Calculations on tetragonal GeS2 in I-42d with PBEsol yield a hole effective mass (harmonic mean over directions) of 0.566 m₀, a Hill shear modulus of 14.21 GPa, a VRH Young's modulus of 34.96 GPa, a C11 of 41.49 GPa and a C12 of -1.39 GPa. Experimentally, GeS2 (amorphous) has a shear modulus of 8.9 GPa and a Young's modulus of 20 GPa.
With GLLB-SC, we obtain for zinc-blende InP in F-43m (at 6 GPa) a hole effective mass (harmonic mean over directions) of 0.212 m₀. In the lab, InP (sphalerite, F-43m) at ambient pressure shows a hole mass of 0.4 m_e.
Calculations on the Ti-Rh-Co-Al compound TiRhCoAl in No. 99 with PBE yield a mean density of states in a window of roughly ±0.2 eV centred on E_F of 0.656 states/eV per atom and a Fermi-surface average of v_F of 2.606 10⁵ m/s.
With PBEsol, we obtain for L12 ScAl3 in No. 221 a volume per atom of 16.9 Å³/atom.
With PBEsol, we obtain for body-centered cubic Rb (+1.6% biaxial strain parallel to (001), zero out-of-plane strain) an average distance from each atom to its closest neighbor of 4.878 Å, a minimum distance from Rb to its nearest neighbors of 4.878 Å and a maximum first-shell bond length around rubidium of 4.878 Å.
Calculations on rutile IrO2 with r2SCAN yield a basal-plane ρ_e-ph at 300 K of 7.431 uOhm cm, a phonon-limited electrical resistivity ρ_c at 300 K of 12.46 uOhm cm, an EPC constant λ of 0.168 and a mean free path of electrons at 300 K of 15.41 nm. Experiment gives IrO2 (P42/mnm) a resistivity of 28 μΩ cm (rutile, single crystal, in the basal plane, 300 K, resistivity) and a resistivity of 49 μΩ cm (rutile, single crystal, along c, 300 K, resistivity).
Calculations on CoAuAl2 in Fm-3m (on the lattice of CoCuAl2) with r2SCAN (remark: doubtful) yield an isotropically averaged Drude plasma energy of 6.287 eV and a ρ × λ (directional average) of 9.058 10⁻¹⁶ Ω m².
Calculations on B1 MgO (strained +2.25% in shear between [001] and [110]) with HSE06 yield a calculated VBM–CBM gap of 6.34 eV. In the lab, unstrained MgO (Fm-3m) shows a band gap of 7.6 eV.
With PBEsol, we obtain for AgAlSi in P4/nmm a volume per atom of 16.8 Å³/atom.
Calculations on B2 RuAl with PBE (remark: without LO-TO splitting) yield a maximum zone-center phonon frequency (no LO-TO splitting) of 314 1/cm.
Calculations on the Rb-Na compound Rb2Na in No. 164 with TPSS yield a mean density of states in a window of roughly ±0.4 eV centred on E_F of 0.709 states/eV per atom.
Calculations on CrB-type NbB in Cmcm (+0.5% uniaxial strain along [010]) with SevenNet-0 (machine-learned potential) (remark: without LO-TO splitting) yield a maximum zone-center phonon frequency (no LO-TO splitting) of 578 1/cm.
With PBEsol, we obtain for TiCuAl2 in R3m a mean density of states in a window of roughly ±0.2 eV centred on E_F of 0.589 states/eV per atom and a Fermi-surface average of v_F of 3.127 10⁵ m/s.
With LDA, we obtain for the Li-Pd-Ga compound LiPdGa2 in No. 225 (at the lattice parameters of LiPdAl2) a lowest zone-center optical phonon frequency (negative if imaginary) of 156.0 1/cm.
Calculations on fluorite-type AuAl2 (biaxially strained by +1% in the (001) plane) with r2SCAN yield a basal-plane ρ_e-ph at 300 K of 6.076 uOhm cm, a phonon-limited electrical resistivity ρ_c at 300 K of 6.204 uOhm cm, an EPC constant λ of 0.355 and a mean free path of electrons at 300 K of 18.13 nm. When unstrained AuAl2 (Fm-3m) is measured, the resistivity is 8 μΩ cm (295 K, quoted from Jan et al.).
Calculations on NbIr in Pmma with PET-OMAD-S (machine-learned potential) yield a volume per atom of 15.6 Å³/atom. Measurements on NbIr (P4/mmm) find a volume of 15.65 Å³/atom (diffraction).